- Nb4Mn3Fe (Pmmm, no. 47): PBEsol+DMFT largest lasting moment of a d shell in the paramagnet 0.782 μB, largest instantaneous moment of a d shell 1.851 μB, mass enhancement of the quasiparticles 1.627
- Cd3Hg2STe4 (R3m): Stillinger-Weber (force field) lowest optical phonon at the zone centre (negative if imaginary) 26.76 cm⁻¹
- PuRu (Pm-3m, no. 221), +0.8% axial strain in the [110] direction: PBEsol (remark: doubtful) magnetic moment 2.1 μB/atom
- Cu3SeF8 (C222, no. 21): PBEsol volume 14 Å³/atom
- Hf4Co2Cu (R-3m, no. 166), uniaxial [0001] strain of +2.4%, laterally clamped: r2SCAN calculated band gap 0.0 eV
- Mg4ZnCdO6 (C2, no. 5), -1% axial strain in the [010] direction: HSE06 calculated band gap 3.7 eV
- B-Ta2O5, +2.25% axial strain in the [100] direction: HSE06 lattice constant a 13.11 Å, lattice constant b 4.843 Å, lattice constant c 5.510 Å, density 8.645 g/cm³, mean distance to the nearest neighbour 1.899 Å, shortest distance from Ta to its first shell of neighbours 1.842 Å [measured: Ta2O5 (C2/c): a = 12.785, b = 4.854, c = 5.528 Å (X-ray powder diffraction, on the paper's own axes); unstrained Ta2O5 (phase not stated): density 8.2 g/cm³ (printed as specific gravity)]
- hexagonal SrNiO3 (P63/mmc), -1.5% uniaxial strain along [1-100]: HSE06 mean transverse strain 0.316 %
- PbTa5C3Ge3 (P3m1, no. 156): revTPSS calculated band gap 0.0 eV
- HfVO4 (P-42_1m, no. 113): r2SCAN density 7.339 g/cm³, mean distance to the nearest neighbour 1.947 Å, lattice constant a 4.666 Å, lattice constant c 6.099 Å, mean distance from the V site to its 6 nearest neighbours 1.941 Å
- Mo2W2PdPt7 (Pmm2, no. 25): LDA density of states within about 0.4 eV of the Fermi level 0.569 states/eV per atom
- MoMnGaC (P-3m1, no. 164): PBEsol+DMFT largest lasting moment of a d shell in the paramagnet 1.875 μB, largest instantaneous moment of a d shell 2.561 μB
- LaSc3Co4Ge2Si2 (I4mm, no. 107): SevenNet-0 (machine-learned potential) volume 17 Å³/atom
- MoAu5 (P-62m): r2SCAN magnetic moment 0.2 μB/atom
- Mg8TiSi3S16 (Pm): MACE-MPA-0+D3(BJ) (machine-learned potential) volume 20 Å³/atom
- Fe7Ni5 (Pmm2, no. 25): HSE06 magnetic moment 2.0 μB/atom
- C4H12Br4FeP (F-43m), at 0.5 GPa: rVV10 electron effective mass 8.60 m_e
- Zr2CrWTa4C8 (P-1, no. 2), +3% biaxial strain parallel to (001): PBEsol volume 11 Å³/atom
- SiH4 (C2/c, no. 15), under 8 GPa pressure: vdW-DF3-opt1 volume 8 Å³/atom
- Sn2ZnCdTe4 (P3m1, no. 156), +2% biaxial strain parallel to (0001): r2SCAN+rVV10 calculated band gap 0.3 eV
- YLuSi2O7 (C2): HSE06+BSE (remark: doubtful) binding energy of the lowest direct exciton 1.189 eV, refractive index at 589 nm with excitons 1.842
- LaMn2SiN (Cmcm, no. 63), +0.75% axial strain in the [100] direction: r2SCAN longest distance from N to its first shell of neighbours 1.923 Å, mean transverse strain -0.196 %
- YFeIn5 (P4/mmm, no. 123): PBEsol (remark: not the ground state) formation energy -0.2 eV/atom
- ScSiTe3 (R-3, no. 148): rev-vdW-DF2 calculated band gap 0.6 eV